DFT results

Formula; Space group; System; Method; Remark; Result; lab value
AlB3N4; Pmm2; -; HSEsol; -; calculated energy gap 3.8 eV; -
IrCoNiSi6; I4mm; +3% biaxial strain in the (001) plane; PET-MAD-S 1.6 (machine-learned potential); -; cell volume per atom 14 A^3/atom; -
MoSiC2; P63mc; -1% uniaxial strain along [0001]; DFT (PBEsol); -; "lattice parameter a 3.097 Å; length of lattice vector c 11.01 Å; ρ_calc 5.375 g cm⁻³; average nearest-neighbor distance 1.924 Å; shortest C–neighbor distance in the first coordination shell 1.874 Å; maximum first-shell bond length around carbon 2.083 Å"; -
Fe3GaN; Pm-3m; -; DFT (r2SCAN); -; "D(E) averaged from about 0.2 eV below to about 0.2 eV above E_F 0.566 states/eV per atom; spin polarization near the Fermi level -58.26 %; highest spin magnetic moment among all atomic sites 2.103 μB"; -
Ni6Ge2P; P-62m; -; DFT (PBE); -; D(E) averaged from about 0.2 eV below to about 0.2 eV above E_F 0.226 states/eV per atom; -
γ-TaNO; -; -; PBE0@PBE; -; calculated minimum vertical band gap 4.414 eV; smallest direct gap 2.59 eV (powder, optical)
AgIn4AuSn4; C2; -; DFT (PBEsol); -; cell volume per atom 25 A^3/atom; -
In2Ga8As5Sb5; Cm; +2% biaxial strain in the (001) plane; hybrid DFT (HSE06); doubtful: the step to a band edge, which was taken from another method's bands, may not hold here; calculated energy gap 0.0 eV; -
Ga2BSbAs2; P3m1; -; mBJ; -; hole effective mass (harmonic mean over directions) 0.198 m_0; -
half-Heusler TaFeSb; -; -; DFT (PBEsol); -; "hole effective mass (harmonic mean over directions) 0.926 m_0; isotropic shear modulus μ (Hill approximation) 97.22 GPa; isotropic Young's modulus in the Voigt–Reuss–Hill (VRH) scheme 249.6 GPa; elastic tensor component C11 355.3 GPa; elastic tensor component C12 111.1 GPa"; -
LaScAl2O6; R32; -; DFT (PBE); -; m_e* 2.17 m_0; -
NbP; I41md; -; revPBE; -; E_f -1.0 eV per atom; -
Ti3CoSi8; Pm-3m; -; PET-OMat-S (machine-learned potential); without LO-TO splitting; maximum zone-center phonon frequency (no LO-TO splitting) 406 1/cm; -
Ga2Cd3SnO8; Cm; -; SevenNet-0 (machine-learned potential); -; cell volume per atom 13 A^3/atom; -
Mo2IrCo; P3m1; -0.5% biaxial strain in the (0001) plane; DFT (PBEsol); -; total magnetic moment per atom 0.1 μB per atom; -
NbWS2Se2; -; sheet, +0.75% biaxial strain in its plane; DFT (PBEsol); -; "average nearest-neighbor distance 2.466 Å; out-of-plane distance between the outermost atoms 3.354 Å; shortest Se–neighbor distance in the first coordination shell 2.543 Å; maximum first-shell bond length around selenium 2.568 Å"; -